Computed values

DFT-PBEsol predicts that Cu3GaN (space group Pm-3m) (at 5 GPa) has a cell volume per atom of 12 Å³ per atom. PBE+D3(BJ) predicts that LiBaP (space group P-62m) (+0.8% biaxial strain in the (0001) plane) has a cell volume per atom of 25 Å³ per atom. SevenNet-l3i5 (machine-learned potential) gives VRuO3 (space group No. 161) (remark: doubtful: it relaxed to a cell whose proportions differ from the given one's by over 8%) a cell volume per atom of 11 Å³ per atom. MACE-MPA-0 (machine-learned potential) gives VTaO4 (space group I-4m2) a cell volume per atom of 13 Å³ per atom. MEAM (force field) predicts that CoCu (space group No. 187) (+0.75% biaxial strain in the (10-10) plane) has a cell volume per atom of 12 Å³ per atom. MACE-MPA-0 (machine-learned potential) predicts that anti-Ruddlesden–Popper Ba4As2O (space group No. 139) has a cell volume per atom of 34 Å³ per atom. DFT-PBE predicts that NaInClI (space group No. 123) has a cell volume per atom of 36 Å³ per atom. DFT-r2SCAN gives SnGeTe2 (space group No. 12) (-0.75% biaxial strain in the (100) plane) a cell volume per atom of 29 Å³ per atom. SevenNet-0 (machine-learned potential) gives Ba3SiSe (space group No. 221) a cell volume per atom of 43 Å³ per atom. DFT-PBEsol gives α-cristobalite GeO2 (space group No. 92) a cell volume per atom of 15 Å³ per atom. In experiments on GeO2 (P42/mnm), the volume is 9.20 Å³/atom (diffraction). rev-vdW-DF2 gives MgSnO2 (space group No. 99) (at 2 GPa) a cell volume per atom of 16 Å³ per atom. vdW-DF2 gives YScN2 (space group No. 123) (-1% uniaxial strain along [110]) a cell volume per atom of 14 Å³ per atom.